As measured, unstrained NiTe2 (P-3m1) has a band gap of 0 eV (a metal, no gap). NiTe2 [P-3m1] (in the PtTe2 lattice) was studied in DFT (LDA), where its calculated Eg equals 0.00 eV.
Within MACE-MPA-0+D3(BJ) (machine-learned potential), Yb2SO [P4/mmm] is found to have a bulk modulus B0 of 108 GPa.
TiTaAgCu2 [I4mm] was studied in DFT (LDA), where its DOS within ~0.2 eV of EF equals 0.997 states/eV per atom.
Within rev-vdW-DF2, HfPtSi [F-43m] is found to have a lowest zone-center optical phonon frequency (negative if imaginary) of 180.7 1/cm.
Within DFT-PBE, TaO2H [P4/mmm] is found to have an electron band mass of 0.48 mₑ.
Within DFT (LDA), Sn3Si [P-4m2] (biaxial ε∥ = -1.5%, (100) plane) is found to have a volume of 29.1 Å3/atom.
As measured, Li2SrSnS4 (I-42m) at ambient pressure has a band gap of 3.1 eV (powder, optical absorption edge). Within optB88-vdW, Li2SrSnS4 [I-42m] (under 1 GPa pressure) is found to have a calculated smallest direct gap of 2.366 eV.
Within PET-OMat-S (machine-learned potential), FePtPdNi [P2/m] is found to have an isotropic shear modulus μ (Hill approximation) of 97.89 GPa, a Hill Young's modulus EH of 257.9 GPa, a Poisson's ratio νH in the Hill approximation of 0.317, an isotropic aggregate VP of 5.272 km/s, a S-wave velocity of the polycrystalline material of 2.729 km/s and a Debye temperature from elastic wave velocities of 385.4 K.
Sn5Ge11 [P3m1] (under 3 GPa pressure) was studied in revPBE+D3(BJ), where its volume equals 25.1 Å3/atom.
Within DFT-PBE, Ba2CaIrO6 [Fm-3m] (+0.8% uniaxial strain along [001]) (remark: not the ground state; doubtful) is found to have a magnetic moment per atom of 0.29 Bohr magnetons per atom.
Within DFT-PBE, SnGe5N8 [F-43m] (+0.8% uniaxial strain parallel to [001]) is found to have a D_calc of 6.483 g/cm3, a nearest-neighbor distance averaged over all atoms of 1.986 Å, a shortest Sn nearest-neighbour distance of 2.040 Å, a maximum first-shell Sn–neighbour separation r_max of 2.040 Å and an avg. transverse strain εT of -0.259 %.
Mg2CdWSe6 [Imm2] was studied in DFT-r2SCAN, where its formation enthalpy equals -0.56 eV per atom.
Within DFT-PBE, Ge3Si [P-4m2] (+1% uniaxial strain parallel to [001]) (remark: doubtful: the gap is so narrow that the bands may be crossed or inverted) is found to have a calculated smallest direct gap of 0.356 eV.
Within DFT-PBEsol, BeB12C2 [R-3m] is found to have a lattice parameter along the a axis of 5.583 Å, a unit-cell edge length c of 12.32 Å, a D_calc of 2.439 g/cm3 and a nearest-neighbor distance averaged over all atoms of 1.633 Å.
Measurements on unstrained InGaO3 (P63/mmc) find a volume of 11.42 Å³/atom (diffraction). InGaO3 [R32] (-0.5% biaxial strain in the (11-20) plane) was studied in DFT-PBE, where its volume equals 11.6 Å3/atom.
CdHgSeTe [P3m1] was studied in DFT-PBE, where its volume equals 33.4 Å3/atom.
2H-NbSe2 [P63/mmc] (biaxial ε∥ = -0.5%, (0001) plane) was studied in GFN1-xTB (tight binding) (remark: doubtful: it relaxed to a cell whose proportions differ from the given one's by over 8%), where its DOS within ~0.2 eV of EF equals 1.429 states/eV per atom, its E_strain equals 0.126 meV atom⁻¹ and its mean in-plane normal stress in the tension-positive convention equals -0.554 GPa.
ScAl3O6 [Cm] was studied in vdW-DF (remark: doubtful), where its electron band mass equals 1.84 mₑ.
Within DFT-PBEsol, MgB2H8 [P42nm] (biaxial ε∥ = -0.5%, (100) plane) is found to have an electron band mass of 0.61 mₑ.
Within DFT-PBE, In8N7As [Cm] (biaxial ε∥ = +2%, (100) plane) is found to have a calculated Eg of 0.00 eV.
wurtzite BP [P63mc] (at 10 GPa) was studied in PET-MAD-S 1.6 (machine-learned potential), where its lowest zone-center optical phonon frequency (negative if imaginary) equals 226.4 1/cm.
TaWS4 [P-6m2] (+1.5% biaxial strain in the (0001) plane) was studied in DFT (LDA), where its DOS within ~0.2 eV of EF equals 0.419 states/eV per atom.
Within DFT-r2SCAN, HfCo6Ge4Si2 [P-6m2] (-1% biaxial strain in the (11-20) plane) is found to have a lattice parameter along the a axis of 4.931 Å, a unit-cell edge length c of 7.506 Å, a D_calc of 9.155 g/cm3, a nearest-neighbor distance averaged over all atoms of 2.369 Å, a shortest Si nearest-neighbour distance of 2.334 Å and a maximum first-shell Si–neighbour separation r_max of 2.356 Å.
Within r2SCAN+D3(BJ)-ATM, TiSe2O6 [P21/c] (biaxial ε∥ = +1.5%, (100) plane) is found to have an E_strain of 1.359 meV atom⁻¹ and a mean in-plane normal stress in the tension-positive convention of 1.000 GPa.